DFT results

We ran r2SCAN meta-GGA on As3P2SbY6 in #12 and found that its Y 4d partial density of states at the Fermi level per eV per Y atom is 0.097, its Sb 5s partial density of states at the Fermi level per eV per Sb atom is 0.00, its Sb 5p partial density of states at the Fermi level per eV per Sb atom is 0.13, its As 4s partial density of states at the Fermi level per eV per As atom is 0.00, its As 4p partial density of states at the Fermi level per eV per As atom is 0.073 and its P 3p partial density of states at the Fermi level per eV per P atom is 0.057. When Ir2MnMo in #123 is calculated with r2SCAN meta-GGA, the formation energy from the elements is -0.28 eV per atom. When InO6Sr2Ta in #225 is calculated with HSE06 hybrid DFT, the theoretical minimum vertical gap between the valence and conduction bands is 5.96 eV, the theoretical energy gap including spin-orbit interaction is 5.89 eV and the theoretical minimum direct band gap with spin-orbit coupling is 5.89 eV. Experiment gives InO6Sr2Ta (P21/c) a band gap of 3.84 eV (powder, diffuse reflectance). We ran r2SCAN+rVV10 on As4Ba2SnZn2 in #12 and found that its volume-normalized absorption cross section of a small nanosphere in water (400–700 nm) is 12 μm²/μm³ and its volume-normalized absorption cross section of a small nanosphere in water (700–1350 nm) is 4.3 μm²/μm³. We ran r2SCAN meta-GGA on Na2ZnSiO4 (sodium zinc orthosilicate) in #33 and found that its hole effective mass along the a axis is 4.8 m_e, its mh* (∥ c) is 6.7 m_e and its hole effective mass along b is 7.8 m_e. We ran r2SCAN meta-GGA on AlTa6W in #200 and found that its mean net atomic charge of Ta from Bader analysis is 0.22 e, its mean net atomic charge of W from Bader analysis is -1.25 e and its mean net atomic charge of Al from Bader analysis is -0.05 e. When PuS4ScTl2 in #10 is calculated with r2SCAN+rVV10, the cell volume per atom is 24.9 A^3/atom. We ran r2SCAN+U+rVV10 on KCdCo2Cl8 in P-1 and found that its theoretical electronic band gap is 0.15 eV.